Calculations on Ba6N3HCl2 (P-3m1) with HSE yield a calculated band gap of 1.92 eV. With HSE, we obtain for DyTlPo2 (#166) (remark: 4f levels left out) a calculated band gap of 0.77 eV. Calculations on TlCrTeO6 (#163) with HSE yield a calculated band gap of 1.72 eV. With r²SCAN, we obtain for K2PdBrF3 (#38) a calculated band gap of 1.34 eV. Calculations on Y3AgSiSe7 (#173) with HSE yield a calculated band gap of 2.42 eV. With HSE, we obtain for K2PbCl8 (#12) a calculated band gap of 2.79 eV. With HSE, we obtain for FeCoIr (#107) a calculated band gap of 0.00 eV. Calculations on Fr2TlAsCl6 (#225) with r2SCAN+rVV10 yield a calculated band gap of 1.53 eV. With HSE, we obtain for CaLa4Se5 (#87) a calculated band gap of 0.00 eV. Calculations on CsK2Np3S8 (Pc) with HSE yield a calculated band gap of 1.41 eV. With HSE, we obtain for Mn3VCl8 (#166) a calculated band gap of 3.86 eV. Calculations on Ca4Cu3Zn2P5 (#194) with HSE yield a calculated band gap of 0.59 eV. With HSE, we obtain for SrCr4Se8 (R-3m) a calculated band gap of 0.00 eV. Calculations on AuScSnS3 (#63) with HSE yield a calculated band gap of 1.02 eV. Calculations on Fr2TeO2F4 (#12) with HSE yield a calculated band gap of 4.93 eV. With HSE, we obtain for NaGaSiO4 (P63) a calculated band gap of 5.87 eV. With r²SCAN, we obtain for AgRh2Se4 (Fd-3m) a calculated band gap of 0.00 eV. With HSE, we obtain for C10H15N3OS (#2) a calculated band gap of 4.11 eV. With HSE, we obtain for C10H8I3N2Sb (#2) a calculated band gap of 2.28 eV. Calculations on SnB2O3F2 (#157) with HSE yield a calculated band gap of 5.75 eV. Measurements on it find a band gap of 5.1 eV (powder, UV-vis reflectance). Calculations on Sr6Co4O13 (C2/m) with HSE yield a calculated band gap of 1.90 eV. With r²SCAN, we obtain for Zn2In2O5 (#194) a calculated band gap of 1.29 eV. Experiment gives Zn2In2O5 (phase not stated) a band gap of 2.9 eV (3.6e+20 carriers per cm³). With HSE, we obtain for Cs2LaU3O12 (R-3m) a calculated band gap of 0.00 eV. With HSE, we obtain for Cu2MnCr3S8 (#53) a calculated band gap of 0.00 eV. Calculations on SrEuW4O12 (Pmm2) with r2SCAN+U yield a calculated band gap of 0.00 eV. With r²SCAN, we obtain for YSc3Ni4 (#166) a calculated band gap of 0.00 eV. Calculations on ZrRh4Zn2Sn (#123) with HSE yield a calculated band gap of 0.00 eV. Calculations on SrCaFeNbO6 (#216) with r2SCAN+U yield a calculated band gap of 2.59 eV. With HSE, we obtain for Li4Pa3PuSe8 (#166) a calculated band gap of 0.00 eV. With HSE, we obtain for LiTi3Cl8 (#8) a calculated band gap of 0.78 eV. Calculations on NaFe4Mo5O20 (P-1) with HSE yield a calculated band gap of 1.11 eV. With r²SCAN, we obtain for EuCo2Ga3 (Cmcm) a calculated band gap of 0.00 eV.